Simulation summary

Ru2BiSb [P21/c, #14], 2 + 2 superlattice | DFT-PBEsol | cell volume per atom 19.0 A^3/atom
CsNiS2 [R-3m, #166] | hybrid DFT (HSE06) | cell volume per atom 22.3 A^3/atom
3R-TaS2 [R3m] | SCAN+rVV10 | cell volume per atom 19.5 A^3/atom [measured: TaS2 (Fmm2): volume = 35.06 Å³/atom (diffraction)]
anatase TiO2 [I41/amd, #141] | CHGNet 0.3.0 (machine-learned potential) | cell volume per atom 11.7 A^3/atom [measured: volume = 12.01 Å³/atom (diffraction)]